{"compound": "orthorhombic W2IrNi", "space_group": "Pmm2, #25", "system": "under uniaxial strain of +3% in the [100] direction, other dimensions fixed", "method": "r2SCAN meta-GGA", "lowest ω_opt(Γ) (< 0 if imaginary) [cm^-1]": 87.67}
{"compound": "cubic LiScAuAl", "space_group": "F-43m, #216", "method": "PET-MAD-S 1.6 (machine-learned potential)", "volume per atom [Å^3/atom]": 17}
{"compound": "cubic TiMo2Ru", "space_group": "F-43m, #216", "system": "P = 9 GPa", "method": "GGA-PBEsol", "volume per atom [Å^3/atom]": 14}
{"compound": "In3GaAlSb5", "space_group": "R3m", "method": "HSE06 hybrid DFT", "formation energy per atom [eV per atom]": -0.2}
{"compound": "trigonal InAlPSb", "space_group": "P3m1, #156", "method": "TASK", "CBM effective mass [mₑ]": 0.14}
{"compound": "SrGeNb2O8", "space_group": "C2/m", "system": "-2% biaxial strain in the (001) plane", "method": "PET-OMAD-S (machine-learned potential)", "volume per atom [Å^3/atom]": 15}
{"compound": "monoclinic CuC4N2H4Cl2", "space_group": "C2/m, #12", "method": "PBEsol+SOC", "magnetic moment per atom [μ_B/atom]": 0.1}
{"compound": "Sr2IrZnC", "space_group": "P4/mmm", "method": "GGA-PBEsol", "volume per atom [Å^3/atom]": 22}
{"compound": "monoclinic Sc2In2GaN5", "space_group": "C2/m, #12", "method": "r2SCAN meta-GGA", "mean bond length between the Ga site and its 6 nearest neighbours [Å]": 2.196}
{"compound": "tetragonal PdNiGaAl", "space_group": "P4mm, #99", "method": "r2SCAN meta-GGA", "formation energy per atom [eV per atom]": -0.6}
{"compound": "cubic MnCo2Al", "space_group": "Fm-3m, #225", "system": "(001) in-plane biaxial strain of +1.6%", "method": "PBEsol+DMFT", "calculated band gap [eV]": 0.0}
{"compound": "tetragonal Ca2MgNBi", "space_group": "P4/mmm, #123", "method": "PET-OMat-S (machine-learned potential)", "volume per atom [Å^3/atom]": 22}
{"compound": "monoclinic CsTlK2I4", "space_group": "P2/m, #10", "method": "r2SCAN+rVV10", "formation energy per atom [eV per atom]": -1.6}
{"compound": "hexagonal Ti5Nb", "space_group": "P6/mmm, #191", "method": "HSE06 hybrid DFT", "density of states within about 0.4 eV of the Fermi energy [states/eV per atom]": 0.748, "shear modulus (VRH average) [GPa]": 64.18, "isotropic Young's modulus in the Voigt–Reuss–Hill (VRH) scheme [GPa]": 166.3, "elastic constant C11 [GPa]": 216.7, "elastic constant C12 [GPa]": 126.8, "elastic constant C13 [GPa]": 56.35}
{"compound": "Ba2GaTaO6", "space_group": "Fm-3m", "method": "r2SCAN meta-GGA", "remark": "without LO-TO splitting", "ω_max(Γ) [cm^-1]": 794}
{"compound": "tetragonal AuAg3", "space_group": "I4/mmm, #139", "system": "-3% (001) biaxial strain, out-of-plane dimension fixed", "method": "vdW-DF3-opt2", "density of states within about 0.2 eV of the Fermi energy [states/eV per atom]": 0.252, "average band velocity magnitude at EF [10⁵ m/s]": 13.18}
{"compound": "Cd2Zn2SSe3", "space_group": "P3m1", "method": "DFT-LDA", "elastic constant C13 [GPa]": 45.23, "elastic constant C33 [GPa]": 121.4, "elastic constant C44 [GPa]": 17.51, "νH": 0.351, "longitudinal wave speed cL in a polycrystal [km s⁻¹]": 4.137, "isotropic aggregate VS [km s⁻¹]": 1.982}
{"compound": "orthorhombic V2Co3", "space_group": "Immm, #71", "system": "P = 12 GPa", "method": "PET-OMAD-S (machine-learned potential)", "remark": "without LO-TO splitting", "ω_max(Γ) [cm^-1]": 310}
{"compound": "monoclinic BaZnF5", "space_group": "C2/c, #15", "method": "GGA-PBEsol", "volume per atom [Å^3/atom]": 17}
{"compound": "hexagonal LuCuSi", "space_group": "P63mc, #186", "system": "(0001) in-plane biaxial strain of +3%", "method": "HSEsol", "volume per atom [Å^3/atom]": 17, "experimental value": "unstrained LuCuSi (P63/mmc): volume 17.33 Å³/atom (diffraction)"}
{"compound": "tetragonal ordered NbW0.25Mo0.75", "space_group": "P4/mmm, #123", "method": "r2SCAN meta-GGA", "volume per atom [Å^3/atom]": 17}
{"compound": "triclinic In2Ga4NP4As", "space_group": "P1, #1", "system": "(100) in-plane biaxial strain of +1%", "method": "PET-OMAD-S+D3(BJ) (machine-learned potential)", "strain energy Es [meV/atom]": 1.736, "mean in-plane stress (negative in compression) [GPa]": 1.385}
{"compound": "HfZr2Co6Sn3", "space_group": "Immm", "method": "r2SCAN+rVV10", "formation energy per atom [eV per atom]": -0.4}
{"compound": "HgMgC4N4S4", "space_group": "I-4", "method": "r2SCAN+SOC", "formation energy per atom [eV per atom]": -0.1}
{"compound": "trigonal Ti3C2N", "space_group": "P-3m1, #164", "system": "in the unit cell of Zr3C2N", "method": "r2SCAN meta-GGA", "density of states within about 0.2 eV of the Fermi energy [states/eV per atom]": 0.296, "direction-averaged Drude plasma frequency [eV]": 3.984, "free-carrier plasma energy in the ab plane [eV]": 4.387, "Drude plasma energy ħω_p along the c axis [eV]": 3.019, "directionally averaged resistivity–mean free path product [10⁻¹⁶ Ω m²]": 16.28, "ρ0λ within the basal plane [10⁻¹⁶ Ω m²]": 13.48}
{"compound": "orthorhombic Mn2Co3Ga", "space_group": "Cmmm, #65", "method": "r2SCAN meta-GGA", "calculated band gap [eV]": 0.0}
{"compound": "tetragonal TiMoCu", "space_group": "P4/nmm, #129", "method": "HSE06 hybrid DFT", "density of states within about 0.2 eV of the Fermi energy [states/eV per atom]": 0.381}
{"compound": "triclinic NiO2F2", "space_group": "P-1, #2", "system": "+2.4% uniaxial deformation along [010]", "method": "optB86b-vdW", "calculated band gap [eV]": 0.7}
{"compound": "Li2InAlSeS3", "space_group": "P1", "method": "r2SCAN meta-GGA", "ε(0)": 7}
{"compound": "orthorhombic Zr6Cr3Ir2Pd", "space_group": "Cmmm, #65", "method": "r2SCAN+rVV10", "volume per atom [Å^3/atom]": 18}
{"compound": "tetragonal Ba2CaRuS6", "space_group": "I4/m, #87", "method": "GGA-PBEsol", "formation energy per atom [eV per atom]": -1.3}
{"compound": "PbSe2", "space_group": "Pa-3", "method": "HSE06 hybrid DFT", "volume per atom [Å^3/atom]": 32}